Calculated properties

PBEsol run on Al6 As1 P5 in C222 finished: V/N = 20.9 Å³ per atom
EV93 run on Mn1 Pr1 Si1 in P4/nmm finished: calculated bandgap = 0.00 eV
HSE06 run on Cu1 H6 Ir1 K2 in P-3m1 finished: calculated bandgap = 3.24 eV
PET-MAD-S 1.6 (machine-learned potential) run on Cd2 Mg1 S3 in P-3m1 finished: V/N = 19.4 Å³ per atom
rev-vdW-DF2 run on Ba1 C4 Ca1 N4 S4 in C2 (remark: doubtful: it includes the strain energy of another functional's geometry) finished: formation enthalpy = -0.53 eV per atom
PBEsol run on zircon scandium orthovanadate finished: V/N = 11.6 Å³ per atom [experimental value: volume = 11.72 Å³/atom (diffraction)]
PBEsol run on vacancy-ordered double perovskite rubidium hexachlorostannate(IV) in Fm-3m finished: lowest ω_opt(Γ) (< 0 if imaginary) = 18.03 cm^-1, mean high-frequency relative permittivity = 2.962, direction-averaged n(0) = 1.721, birefringence (ne − no) = 0.000 [experimental value: refractive index = 1.658 (at 589 nm)]
r2SCAN run on MgHg4STe4 in Imm2, -3% uniaxial strain along [001] finished: a-axis lattice constant = 4.603 angstrom, lattice parameter b = 4.630 angstrom, c-axis length = 30.58 angstrom, crystallographic density Dx = 6.978 g/cm^3, mean nearest-neighbor separation = 2.737 angstrom, minimum distance from Hg to its nearest neighbors = 2.654 angstrom
PBEsol run on Mo2SnC in P-6m2, on the lattice of Mo2GaC finished: phonon-limited basal-plane resistivity at 300 K = 22.41 μΩ·cm, phonon-induced electrical resistivity in the c direction at 300 K = 34.59 μΩ·cm, e-ph coupling constant = 0.878, electron mean free path λ (300 K) = 3.048 nm
BLYP run on B1 Ga4 N1 P4 in Cm (remark: doubtful: it includes the strain energy of another functional's geometry) finished: formation enthalpy = -0.22 eV per atom
HSE06 run on Ba2 O3 Sc1 in Immm finished: near-Fermi-level density of states (DOS, window half-width ≈ 0.2 eV) = 0.105 states/eV per atom
GFN1-xTB (tight binding) run on Al5 As4 Sb1 in I-4m2 finished: lowest ω_opt(Γ) (< 0 if imaginary) = -35.22 cm^-1
MACE-MPA-0 (machine-learned potential) run on Ba3 O4 S5 Sc2 Zr1 in P1 finished: formation enthalpy = -2.44 eV per atom
HISS run on BiBr3 (bismuth tribromide) in C2/m, under biaxial strain of +1% in the (001) plane finished: calculated smallest valence-to-conduction band gap at the same k-point = 3.734 eV
HSE06 run on Ge1 Nb1 Si1 V1 in Pmm2, fixed TiNbSiGe cell finished: near-Fermi-level density of states (DOS, window half-width ≈ 0.2 eV) = 0.467 states/eV per atom, mean carrier speed at the Fermi energy = 6.073 10⁵ m/s
HSE06 run on Fr1 In1 O2 in I-42d finished: V/N = 22.0 Å³ per atom
MACE-MPA-0 (machine-learned potential) run on ZrPdIn in Cmcm finished: K0 = 96 GPa
r2SCAN run on NiGe (nickel monogermanide) in P2_13 finished: lowest ω_opt(Γ) (< 0 if imaginary) = 80.75 cm^-1
HSE06 run on Ca4 Pb1 Te5 in I4/mmm, +1.8% [100]/[001] shear strain finished: calculated bandgap = 1.72 eV
r2SCAN+SOC run on Al1 As3 Ga2 In1 Sb1 in Amm2, under biaxial strain of +3% in the (001) plane finished: strain energy = 13.26 meV per atom, average of the two in-plane principal stresses (tension taken as positive) = 2.653 GPa
r2SCAN run on Cu4 Pd1 Ta1 in F-43m finished: formation enthalpy = -0.10 eV per atom
LDA run on Ni2 Se1 in Cmcm (remark: without LO-TO splitting) finished: ω_max(Γ) = 314 cm^-1
SOGGA run on Ga3 Pt1 Si2 Y3 in P-62m finished: V/N = 18.5 Å³ per atom
PBEsol run on Br1 H1 O1 Rb2 in P2_1/m, +1% axial strain along [001] at fixed cross-section finished: calculated bandgap = 3.40 eV
PBEsol run on Al2 Sr1 Zn2 in I4/mmm finished: c-axis resistivity–mean free path product = 14.24 10⁻¹⁶ Ω m²
PBEsol run on Al1 Ba1 Ga1 Se4 in P4/nbm, under biaxial strain of -0.75% in the (001) plane finished: V/N = 27.9 Å³ per atom
HSE06+D3 run on Se (elemental selenium) in Cmme finished: calculated smallest valence-to-conduction band gap at the same k-point = 1.390 eV [experimental value: Se (P3221): smallest direct gap = 1.95 eV (at an unstated temperature)]
vdW-DF3-opt2 run on Br2 H5 N1 in Imm2 finished: V/N = 15.7 Å³ per atom
PBEsol run on beta-NaFeO2-type zinc germanium dinitride, [100] axis strained uniaxially by +1% finished: strain energy = 0.924 meV per atom, applied uniaxial stress (σ > 0 for tension) = 2.627 GPa
PBEsol run on Ge1 Mn1 Sr1 in P4/nmm (remark: doubtful: the run may have ended in a false, metastable or unconverged electronic or spin state) finished: net spin moment = 0.72 μB per atom
PBEsol run on Ni2 Pd1 Sc6 Zn3 in Cmmm finished: formation enthalpy = -0.50 eV per atom
MACE-MPA-0+D3(BJ) (machine-learned potential) run on Br2 Se2 Zr1 in C2/m, -3.6% (001) biaxial strain, out-of-plane dimension fixed finished: strain energy = 20.92 meV per atom, average of the two in-plane principal stresses (tension taken as positive) = -3.649 GPa